Computed values

compound	symmetry	system	theory	volume [A^3/atom]	expt.
CoAlGe	P4/nmm	+1% biaxial strain in the (110) plane	PBEsol	14.0	-
Ga4P3Bi	P-43m	-	PET-MAD-S 1.6 (machine-learned potential)	22.9	-
SiO2	P6_322, hexagonal	-	Vashishta (force field)	15.1	SiO2 (P3221): volume 12.54 Å³/atom (diffraction)
Zr6CO5	P4/mmm	-	PBEsol	12.6	-
zircon-type HfSiO4	-	(001) in-plane biaxial strain of +2%	MACE-MPA-0+D3(BJ) (machine-learned potential)	11.2	unstrained HfSiO4 (I41/amd): volume 10.73 Å³/atom (diffraction)
VGeW	I4mm	-	r²SCAN+rVV10	14.3	-
L12 HfIr3	-	at 2 gigapascals	HSE12	15.0	HfIr3 (Pm-3m) at ambient pressure: volume 15.13 Å³/atom (diffraction)
CsCl-type NH4Cl	P-43m, cubic	-	PBEsol	9.0	-
IrPS	P2_13, cubic	uniaxial [001] strain of +1.2%	SevenNet-0 (machine-learned potential)	15.4	-
NaCuHgSnSe4	I-4, tetragonal	(110) in-plane biaxial strain of -2.4%	HSE06	27.0	-
BN	Fmm2	-	rVV10	9.2	BN (F-43m): volume 5.91 Å³/atom (diffraction)
Ti5Co	Cmmm, orthorhombic	-	MACE-MPA-0 (machine-learned potential)	15.5	-